Calculated properties

Fe1 In1 O4 Zn1 [#160] was studied in DFT (r2SCAN), where its computed bandgap energy equals 1.26 eV.

chalcopyrite MgSiP2 [#122] was studied in hybrid DFT (HSE06), where its computed bandgap energy equals 1.97 eV. When MgSiP2 (I-42d) is measured, the band gap is 2.34 eV (chalcopyrite, UV-vis-NIR transmittance).

Within optB86b-vdW, H4 Mg1 Sr1 [#36] is found to have a computed bandgap energy of 2.74 eV.

YP12I3 [P-1] was studied in r2SCAN+rVV10, where its computed bandgap energy equals 0.57 eV.

Within hybrid DFT (HSE06), spinel CdIn2Se4 [Fd-3m] is found to have a computed bandgap energy of 1.09 eV. When CdIn2Se4 (phase not stated) is measured, the band gap is 1.55 eV (298 K).

Fe1 Pb2 Zr6 [#189] was studied in DFT (r2SCAN), where its computed bandgap energy equals 0.00 eV.

P1 Pt1 Y1 [#187] was studied in hybrid DFT (HSE06), where its computed bandgap energy equals 0.00 eV.

Within r2SCAN+rVV10, Bi1 Li1 Sr1 Te1 [#139] is found to have a computed bandgap energy of 0.00 eV.

Br1 F1 Sn1 [#63] was studied in hybrid DFT (HSE06), where its computed bandgap energy equals 2.72 eV.

Within hybrid DFT (HSE06), Hf1 Sn1 Te4 [#31] is found to have a computed bandgap energy of 0.81 eV.

Ge2TeS [Cm] was studied in rev-vdW-DF2, where its computed bandgap energy equals 0.66 eV.

Ga1 Nb1 O6 Pb2 [#8] was studied in hybrid DFT (HSE06), where its computed bandgap energy equals 3.31 eV.